DFT results

Formula	Symmetry	Case	Method	Remark	Result	measured
Ag2CdGeS4	Pmn21	(110) surface	r²SCAN+rVV10	-	surface energy 0.40 J/m2	-
La5N4H	C2/m	-	r²SCAN+rVV10	-	bulk modulus 99 GPa	-
Rh2O3(II)	-	-	r2SCAN	-	formation energy -0.89 eV/atom	Rh2O3 (phase not stated): formation enthalpy -383 kJ/mol (298 K)
YAg4Zn2	I4/mmm	-	r2SCAN	-	bulk modulus 95 GPa	-
Cd3Te2Se	Cc	-	r²SCAN+rVV10	-	shear modulus 14 GPa; Young's modulus 38 GPa	-
Fe2VSi	Fm-3m	-	Meep, on r²SCAN	-	contrast of the mask's dense lines 95.1 %; mask's difference in best focus between two pitches 6.4 nm	-
Ag2CdSiSeS3	Pc	-	r²SCAN+rVV10	-	shear modulus 14 GPa; Young's modulus 39 GPa	-
thortveitite-type In2Si2O7	-	-	Boltzmann equation in r²SCAN	-	share of the lattice thermal conductivity that is tunnelling between modes at 300 K by the Boltzmann equation in r2SCAN 2.75 %; ratio of the lattice thermal conductivity in r2SCAN at 300 K in the best direction to that in the worst 1.33; lattice thermal conductivity in r2SCAN at 300 K in the worst direction 8.17 W/(m K); mean width of the phonons, as a share of their frequency, in r2SCAN at 300 K 1.6 %; mean lattice thermal conductivity at 300 K by the Boltzmann equation in r2SCAN 9.36 W/(m K)	-
tetragonal NaTaO3	P4/mbm	-	HSE06	-	volume 11.9 Å³/atom	NaTaO3 (Pnma): volume 12.54 Å³/atom (diffraction)
BaTl2	P6_3/mmc	-	r²SCAN, with independent particles	-	film's extinction coefficient k at 365 nm 2.91; film's refractive index n at 365 nm 1.70	-
MnPdSO6	P-31c	-	r²SCAN+U	-	magnetic moment 0.00 μB/atom	-
Dy2O2(CO3)	Cmcm	-	HSE06	4f levels left out	computed band gap 6.04 eV	-
Cs4MgCl6	R-3c	-	HSE06	-	computed least direct gap 6.06 eV; computed band gap with spin-orbit coupling 6.00 eV	-
GeSi2Se6	C2/c	-	AMSET without the carriers' screening of phonons (r²SCAN's bands fitted to HSE06's, with spin-orbit coupling)	-	share of polar phonons in the pure crystal's scattering of holes at 600 K 93 %; ratio of the best axis's peak power factor with holes at 600 K by AMSET to the worst axis's at that doping 2.7; peak power factor with holes at 600 K by AMSET along the best axis 5.5 μW/(cm K²); conductivity with 10¹⁹ holes per cm³ at 600 K by AMSET 5 S/cm; mobility with 10¹⁹ holes per cm³ at 600 K by AMSET 3 cm²/(V s)	-
Bi3ScS6(1 0 0) surface	P2_1/m	-	r²SCAN+rVV10	-	surface energy 0.34 J/m2	-
alpha-TiNBr	Pmmn	-	HSE06+D3	-	computed band gap 1.60 eV	-
CaMgO2	R-3m	-	r2SCAN	-	formation energy -3.00 eV/atom	-
MgZn2-type YRu2	-	-	r2SCAN	-	magnetic moment 0.00 μB/atom	-
SrCaYRuO6	P2_1	-	r2SCAN	-	volume 13.2 Å³/atom	-
ZnBe3Te4(3 1 0) surface	P-43m	-	r2SCAN	perhaps lowered by a distortion	surface energy 0.60 J/m2	-
La3AgSnSe7	P6_3	-	r²SCAN+rVV10	-	density 6.24 g/cm³; energy above competing phases -18 meV/atom; cohesive energy 4.83 eV/atom	density 6.29 g/cm³ (hexagonal, single crystal, X-ray density)
In2BiTe	R-3m	-	r²SCAN+rVV10	-	density 7.90 g/cm³; energy above competing phases 48 meV/atom; cohesive energy 2.78 eV/atom; states at Fermi level 0.35 per eV per atom	-
Sr2Pd4As3(1 1 4) surface	I-4m2	-	r2SCAN	-	surface energy 0.86 J/m2	-
Pd2SnBi	Pmmn	-	r²SCAN+rVV10	-	density 10.67 g/cm³; energy above competing phases 18 meV/atom; cohesive energy 4.13 eV/atom; states at Fermi level 0.47 per eV per atom	-
Ag3BiMg2O6	R-3c	wavelength: 589	HSE06 with independent particles	-	electronic permittivity by independent particles on HSE06's bands 4.68	-
Li2CaSiO4	I-42m	temperature: 300, mass of: Si, mass: 72.6	Boltzmann equation in r²SCAN, with Si's mass set to 72.6	-	share of the lattice thermal conductivity that is tunnelling between modes at 300 K by the Boltzmann equation in r2SCAN, with one element's mass changed 4.00 %; share of the heat-carrying phonons' scattering that is by four-phonon collisions at 300 K by the Boltzmann equation in r2SCAN, with one element's mass changed 12.0 %; free path beyond which half of the heat is carried at 300 K by the Boltzmann equation in r2SCAN, with one element's mass changed 19.8 nm; lattice thermal conductivity along a at 300 K by the Boltzmann equation in r2SCAN, with one element's mass changed 9.55 W/(m K); lattice thermal conductivity along b at 300 K by the Boltzmann equation in r2SCAN, with one element's mass changed 9.55 W/(m K); lattice thermal conductivity along c at 300 K by the Boltzmann equation in r2SCAN, with one element's mass changed 6.18 W/(m K)	-
CaNdCoO4	I4mm	-	r²SCAN+U	-	bulk modulus 177 GPa	-
WTe3O12	R-3	-	r²SCAN+rVV10	-	computed band gap 2.44 eV	-
LiCuIn2Te4	I-4	-	r²SCAN's bands fitted to HSE06's (with spin-orbit coupling)	-	band gap of the bands used, in HSE06 with spin-orbit coupling 1.54 eV	-
α-SnWO4	-	-	r2SCAN	-	electron effective mass 2.20 m_e	-
CsCl-type MgRh	-	-	r²SCAN+rVV10	-	volume 14.6 Å³/atom	volume 14.88 Å³/atom (diffraction)
Hf2ZrZnN	Cmcm	-	r2SCAN	-	formation energy -0.99 eV/atom	-